Calculated properties

Calculations on Pb3CdTe4 (Pmmm) with HSE06 yield a formation energy from the elements of -0.44 eV atom⁻¹.

With PBEsol, we obtain for Ba2Bi2O2TeS2 (#12) (remark: doubtful: the cell and its end members may not have kept one structure) a mixing energy relative to Ba2Bi2O2S3 and Ba2Bi2O2Te3 in the C2/m structure of 33.45 meV atom⁻¹.

With AM05, we obtain for Mn2Co3RuSn2 (#69) a total magnetic moment per atom of 1.13 μ_B/atom.

With PBEsol, we obtain for TiCoCuAl (#47) a polycrystalline transverse sound velocity of 3.237 km s⁻¹ and a Θ_D (elastic) of 463.0 K.

With r2SCAN, we obtain for Au5Ag (P2/m) a V/N of 17.5 Å^3/atom.

With HSE06, we obtain for WO3 (#113) (-0.75% biaxial strain in the (100) plane) a V/N of 13.8 Å^3/atom. In the lab, unstrained WO3 (P21/c) shows a volume of 13.24 Å³/atom (diffraction).

Calculations on rhombohedral graphite (C) (R-3m) (+2.25% shear strain between [1-100] and [11-20]) with LDA yield an energy difference ΔE with respect to the unstrained lattice of 6.052 meV atom⁻¹ and a shear stress τ of 9.989 GPa.

With HSE06, we obtain for SrPtAgGe2 (#22) a computed band gap of 0.00 eV.

Calculations on SrHOBr (#186) with r2SCAN yield a static dielectric constant of 6.4.

Calculations on WS2 (#186) (on the lattice of SnS2) with MS-PBEl yield a mean density of states in a window of roughly ±0.2 eV centred on E_F of 0.762 states/eV per atom.

With PBEsol+D3(BJ), we obtain for SrCaMgTe3 (#15) a harmonic mean of the directional hole effective masses of 0.317 m₀.

With r2SCAN, we obtain for Li2TiF6 (#162) (+2.25% shear strain between [0001] and [1-100]) a static dielectric constant of 10.2.